r2SCAN run on tetragonal Cd2Pd9Nb [P4/mmm] finished: volume = 16 Å³ per atom
r2SCAN run on tetragonal ZnHf2 [I4/mmm], (105) surface plane finished: work function = 4.0 eV
r2SCAN+rVV10 run on tetragonal Ga2BaI6 [P42/m] finished: density = 4.15 g/cm³, energy above competing phases = -14 meV/atom, cohesive energy = 2.94 eV/atom
HSE06 run on cubic Bi7Ni8WY8 [F-43m] finished: calculated band gap = 0.2 eV
r2SCAN run on triclinic PdNi7Si8 [P-1], (-111) surface plane, no spin finished: surface energy = 1.6 J/m²
r2SCAN run on monoclinic ZnCu2SiTe2S2 [C2] finished: density = 5.08 g/cm³, energy above competing phases = 77 meV/atom, cohesive energy = 3.43 eV/atom
r2SCAN+rVV10 run on tetragonal HgLi2GeSe4 [I-42m] finished: shear modulus = 15 GPa, Young's modulus = 40 GPa
r2SCAN run on monoclinic AcTlO3 [P21/m] finished: net moment = 0.0 μB per atom
r2SCAN run on rhombohedral NiFe8 [R-3] finished: volume = 12 Å³ per atom
r2SCAN+U run on alpha-copper(II) orthovanadate, (001) surface plane finished: surface energy = 0.6 J/m²
RPA, on RPBE's structures run on orthorhombic MoNb [Cmmm], (010) surface plane, sites: 1 finished: adsorption energy of N in the RPA = -1.79 eV
r2SCAN+rVV10, against HSE06's band edges run on tetragonal Ga2InAg3Se6 [I-4], O(i) finished: defect's acceptor level, above the valence-band top = 1.17 eV, defect's deepest level, from the nearer band edge = 0.09 eV
r2SCAN for the defects, against the other code's G0W0 band edges run on triclinic barium hexatitanate [P-1] finished: p-type doping limit above G0W0's valence-band top = 1.92 eV, n-type doping limit below G0W0's conduction-band bottom = 0.18 eV
HSE06 run on triclinic AgSi23O48 [P1] finished: calculated band gap = 2.1 eV
r2SCAN+rVV10 run on orthorhombic CrSeCl [Pmmn] finished: exfoliation energy = 16.8 meV/Å²
r2SCAN+rVV10 run on rhombohedral ordered GeTe0.2Se0.8 [R3m], neutral V(Ge) finished: change of the net moment by a vacancy = 0.00 μB
r2SCAN run on tetragonal Nb8Ta [I4/mmm], (310) surface plane finished: work function = 3.7 eV
r2SCAN run on monoclinic AlZr15Si16 [C2] finished: net moment = 0.0 μB per atom
r2SCAN run on cubic hafnium molybdate [P213] finished: energy of formation = -2.5 eV per atom
rev-vdW-DF2 run on 1T-chromium ditelluride finished: volume = 25 Å³ per atom
r2SCAN run on Pb3O4 [Pbam] finished: volume = 17 Å³ per atom [expt.: Pb3O4 (P42/mbc): volume = 18.20 Å³/atom (293 K, diffraction)]
r2SCAN run on monoclinic Hf4N3 [C2/m], (001) surface plane finished: surface energy = 2.1 J/m²
the study of a defect in HSE06 (with r2SCAN's lattice and size correction) run on SnGe4O9 [C2], Tl on Sn's site finished: defect's donor level by HSE06, below the conduction-band bottom = 4.03 eV, defect's acceptor level by HSE06, above the valence-band top = 1.08 eV, defect's deepest level by HSE06, from the nearer band edge = 1.08 eV
PBEsol run on orthorhombic RhCaO3 [Cmcm] finished: shear modulus = 82 GPa, Young's modulus = 213 GPa
r2SCAN+rVV10 run on monoclinic SnZnNa2O4 [Pc] finished: shear modulus = 22 GPa, Young's modulus = 59 GPa
r2SCAN run on tetragonal Ag3SiTe4 [I-42m], (001) surface plane finished: surface energy = 0.3 J/m²
r2SCAN run on triclinic Mo5Li12O17 [P-1] finished: density = 4.60 g/cm³, energy above competing phases = 51 meV/atom, cohesive energy = 5.00 eV/atom
the study of a defect (r2SCAN, against HSE06's band edges) run on triclinic CaSi2O5 [P-1], Co(i) finished: defect's formation energy in mid-gap, under the growth that favours it = 3.64 eV, interstitial's formation energy in mid-gap, from its element = 3.64 eV
r2SCAN run on tetragonal Al8Mn4Th [I4/mmm] finished: calculated band gap = 0.0 eV
r2SCAN run on orthorhombic WScB4 [Immm], (112) surface plane finished: work function = 4.3 eV
HSE06 run on trigonal Sc2CF2 [P-3m1] finished: calculated band gap = 1.9 eV
r2SCAN run on LiY3Zn2 [P-3m1], (10-14) surface finished: surface energy = 1.1 J/m²